Ag3TaSe2Te2 in Cmm2 was studied in r²SCAN, where its lattice constant a equals 8.691 Å, its lattice constant b equals 9.234 Å, its lattice constant c equals 6.324 Å, its density equals 6.005 g/cm³ and its mean distance to the nearest neighbour equals 2.587 Å.

Within GGA-PBEsol, TlIn2H3F6 in No. 12 (remark: doubtful) is found to have a lattice constant a of 7.288 Å and a lattice constant b of 12.62 Å.

Al2PAs in R-3m was studied in r²SCAN, where its lattice constant a equals 3.626 Å, its lattice constant c equals 36.07 Å, its density equals 3.878 g/cm³, its mean distance to the nearest neighbour equals 2.553 Å, its shortest distance from As to its first shell of neighbours equals 2.602 Å and its longest distance from As to its first shell of neighbours equals 2.642 Å.

Ta5Rh in P4/mmm (+1% biaxial strain in the (001) plane) was studied in r²SCAN, where its lattice constant a equals 3.290 Å, its lattice constant c equals 9.649 Å, its density equals 16.02 g/cm³, its mean distance to the nearest neighbour equals 2.820 Å, its shortest distance from Ta to its first shell of neighbours equals 2.796 Å and its longest distance from Ta to its first shell of neighbours equals 3.290 Å.

Within r²SCAN, HfO2 in No. 137 is found to have a lattice constant a of 3.577 Å, a lattice constant c of 5.203 Å, a density of 10.50 g/cm³, a mean distance to the nearest neighbour of 2.059 Å and a mean distance from Hf to its 4 nearest neighbours of 2.059 Å. Experimentally, HfO2 (tetragonal, P42/nmc) has a density of 10.01 g/cm³ (theoretical density).

Within GGA-PBEsol, GdSnN in No. 129 (at 1 GPa) is found to have a lattice constant a of 4.032 Å, a lattice constant c of 7.668 Å, a density of 7.725 g/cm³, a mean distance to the nearest neighbour of 2.529 Å, a shortest distance from Sn to its first shell of neighbours of 3.122 Å and a longest distance from Sn to its first shell of neighbours of 3.122 Å.

Within HSE, Mg2Hg4Se5S in No. 8 ((100) plane strained biaxially by +1.5%) is found to have a lattice constant a of 7.290 Å, a lattice constant b of 13.03 Å, a lattice constant c of 7.110 Å, a density of 6.285 g/cm³, a mean distance to the nearest neighbour of 2.576 Å and a shortest distance from Se to its first shell of neighbours of 2.578 Å.

Within r²SCAN, BaSrCu3O5 in No. 38 ((001) plane strained biaxially by -2%) is found to have a lattice constant a of 3.593 Å, a lattice constant b of 3.880 Å, a lattice constant c of 19.77 Å, a density of 5.972 g/cm³, a mean distance to the nearest neighbour of 2.051 Å and a shortest distance from O to its first shell of neighbours of 1.869 Å.

TeAsI in No. 11 was studied in r²SCAN+D3(BJ), where its lattice constant a equals 6.905 Å, its lattice constant b equals 4.047 Å, its lattice constant c equals 7.085 Å, its density equals 5.527 g/cm³, its mean distance to the nearest neighbour equals 2.825 Å and its mean distance from As to its 6 nearest neighbours equals 2.929 Å.

Within HSE, BeCdGe2As4 in I-4 is found to have a lattice constant a of 5.659 Å, a lattice constant c of 11.20 Å, a density of 5.243 g/cm³, a mean distance to the nearest neighbour of 2.372 Å, a shortest distance from Ge to its first shell of neighbours of 2.432 Å and a longest distance from Ge to its first shell of neighbours of 2.466 Å.

CaGe in No. 63 was studied in r²SCAN, where its lattice constant a equals 4.555 Å, its lattice constant b equals 10.77 Å, its lattice constant c equals 4.015 Å, its density equals 3.800 g/cm³, its mean distance to the nearest neighbour equals 2.845 Å and its shortest distance from Ge to its first shell of neighbours equals 2.585 Å. As measured, it has a = 4.57, b = 10.832, c = 3.998 Å (single crystal, 200 K, single-crystal X-ray diffraction, on the paper's own axes).

CdNiC2O6 in No. 148 ((0001) plane strained biaxially by -2%) was studied in HSE, where its lattice constant a equals 4.665 Å, its lattice constant c equals 16.08 Å, its density equals 4.787 g/cm³, its mean distance to the nearest neighbour equals 1.456 Å, its shortest distance from C to its first shell of neighbours equals 1.276 Å and its longest distance from C to its first shell of neighbours equals 1.276 Å.